{"compound": "Ag1 Ba3 Bi6 Se13", "space_group": "#11", "method": "r²SCAN+rVV10", "mean atomic volume [Å^3/atom]": 29}
{"compound": "C₁₅H₁₄O₄", "space_group": "#2", "method": "r²SCAN+rVV10", "mean atomic volume [Å^3/atom]": 9}
{"compound": "Ba2RhPtGa6", "space_group": "R-3m", "method": "DFT (r2SCAN)", "mean atomic volume [Å^3/atom]": 22}
{"compound": "I3 Ni1 Sc3", "space_group": "#11", "method": "r²SCAN+rVV10", "mean atomic volume [Å^3/atom]": 28}
{"compound": "O3 Sr1 V1", "space_group": "#63", "method": "r²SCAN+U", "mean atomic volume [Å^3/atom]": 18, "experimental value": "O3 Sr1 V1 (Pm-3m): volume 11.32 Å³/atom (diffraction)"}
{"compound": "Cs2VOF5", "space_group": "I4mm", "method": "DFT (r2SCAN)", "mean atomic volume [Å^3/atom]": 20}
{"compound": "LaNi5Ge3", "space_group": "Cmcm", "method": "DFT (r2SCAN)", "mean atomic volume [Å^3/atom]": 15}
{"compound": "C₂H₁₀AlB₅N₂O₁₀", "space_group": "#7", "method": "r²SCAN+rVV10", "mean atomic volume [Å^3/atom]": 9, "experimental value": "volume 9.34 Å³/atom (293 K, diffraction)"}
{"compound": "C1 Cu1 Ir1 La2", "space_group": "#123", "method": "DFT (r2SCAN)", "mean atomic volume [Å^3/atom]": 22}
{"compound": "Am1 S1 Se1", "space_group": "#14", "method": "DFT (r2SCAN)", "mean atomic volume [Å^3/atom]": 23}
{"compound": "Ca2 Mg1 Pd3", "space_group": "#166", "method": "DFT (r2SCAN)", "mean atomic volume [Å^3/atom]": 20}
{"compound": "C3 Mn4 V2 Zn3", "space_group": "#15", "method": "DFT (r2SCAN)", "mean atomic volume [Å^3/atom]": 12}